{"formula": "InGaSSe", "sg": "P3m1", "xc": "DFT-HSE06", "computed bandgap energy [eV]": 1.35}
{"formula": "tantalum aluminum boride TaAlB₄", "sg": "Pmmm", "xc": "DFT-PBE", "computed bandgap energy [eV]": 0.00}
{"formula": "AlBP₂", "sg": "P-4m2", "xc": "DFT-r2SCAN", "computed bandgap energy [eV]": 0.95}
{"formula": "zinc-blende SiGe", "case": "-1.5% biaxial strain in the (001) plane", "xc": "PBE0@PBE", "computed bandgap energy [eV]": 1.51, "experimental value": "Si0.5Ge0.5 (alloy, amorphous): optical gap 1.43 eV (film, hydrogenated a-Si,Ge:H, about 50 at.% Ge, magnetron sputtered, Tauc plot)"}
{"formula": "A15 Ti₃Ir", "case": "-1.6% uniaxial strain along [111]", "xc": "DFT-PBE", "computed bandgap energy [eV]": 0.00, "experimental value": "unstrained Ti3Ir (Pm-3n): band gap 0 eV (a metal, no gap)"}
{"formula": "indium silver oxide InAg₇O₄", "sg": "C2/m", "case": "at 20 GPa", "xc": "DFT-PBE", "computed bandgap energy [eV]": 0.00}
{"formula": "Ga₇P₆As", "sg": "Cm", "xc": "r2SCAN+D3(BJ)-ATM", "computed bandgap energy [eV]": 1.76}
{"formula": "Ga4TeSe2S", "sg": "P3m1", "case": "+3% biaxial strain in the (0001) plane, other dimensions held", "xc": "DFT-HSE06", "remark": "doubtful: the step to a band edge, which was taken from another method's bands, may not hold here", "computed bandgap energy [eV]": 0.92}
{"formula": "lithium strontium tin sulfide Li₂SrSnS₄", "sg": "I-42m", "xc": "GW (G0W0 from PBEsol)", "computed bandgap energy [eV]": 3.88, "experimental value": "band gap 3.1 eV (tetragonal)"}
{"formula": "Cs₂BiSbO₄", "sg": "C2", "case": "C2 order with 100% unlike pairs", "xc": "DFT-r2SCAN", "computed bandgap energy [eV]": 2.64}
{"formula": "Sc2InGaSe6", "sg": "R3", "case": "+1% biaxial strain in the (0001) plane", "xc": "GLLB-SC", "computed bandgap energy [eV]": 1.02}
{"formula": "Ca₆PSbCl₆", "sg": "P4/mmm", "case": "on the lattice of Ca6PAsCl6", "xc": "HSE06@PBE", "computed bandgap energy [eV]": 2.66}
{"formula": "WMoS3Te", "sg": "P3m1", "case": "-3% biaxial strain in the (0001) plane", "xc": "PBE0@PBE", "computed bandgap energy [eV]": 1.65}
{"formula": "tantalum iridium oxide Ta₃IrO₈", "sg": "P2/m", "xc": "DFT-PBE", "computed bandgap energy [eV]": 0.00}
{"formula": "MgSiN₂", "sg": "P-6m2", "case": "on the lattice of MgGeN2", "xc": "PBE+D3(BJ)", "computed bandgap energy [eV]": 0.00, "experimental value": "unstrained MgSiN2 (Pna21): band gap 5.6 eV (X-ray emission and absorption)"}
{"formula": "strontium zirconium titanium oxide Sr₂ZrTiO₆", "sg": "P4/mmm", "case": "at 5 GPa", "xc": "revPBE", "computed bandgap energy [eV]": 2.45}
{"formula": "intermetallic PdFe", "sg": "P-6m2", "case": "on the lattice of CoFe", "xc": "DFT-PBEsol", "computed bandgap energy [eV]": 0.00}
{"formula": "B3 AlP", "case": "+2.4% uniaxial strain along [110]", "xc": "DFT-PBE", "computed bandgap energy [eV]": 1.47, "experimental value": "unstrained AlP (F-43m): band gap 2.45 eV (300 K, indirect absorption edge)"}
{"formula": "lead strontium tin oxide PbSrSn₂O₆", "sg": "Fm-3m", "xc": "HSE06@PBE", "computed bandgap energy [eV]": 3.17}
{"formula": "magnesium cadmium sulfide Mg₅Cd₃S₈", "sg": "P222", "case": "+0.5% uniaxial strain along [100]", "xc": "DFT-r2SCAN", "computed bandgap energy [eV]": 2.97}
{"formula": "Al3Zn", "sg": "Pm-3m", "xc": "LAK", "computed bandgap energy [eV]": 0.00}
{"formula": "gallium aluminum nitride Ga₃AlN₄", "sg": "P-43m", "case": "-1% biaxial strain in the (001) plane", "xc": "DFT-PBEsol", "computed bandgap energy [eV]": 2.35, "experimental value": "Al0.25Ga0.75N (alloy, amorphous): optical gap 4.1 eV (film, from transmission cutoff near 300 nm, UV-visible transmission)"}
{"formula": "LaCuOSe", "sg": "P4/nmm", "case": "-2.4% biaxial strain in the (001) plane, other dimensions held", "xc": "GW (G0W0 from PBE)", "computed bandgap energy [eV]": 2.63, "experimental value": "unstrained LaCuOSe (P4/nmm): band gap 2.8 eV (direct)"}
{"formula": "Fe3GeS4O", "sg": "P-6m2", "xc": "DFT-HSE06", "computed bandgap energy [eV]": 0.00}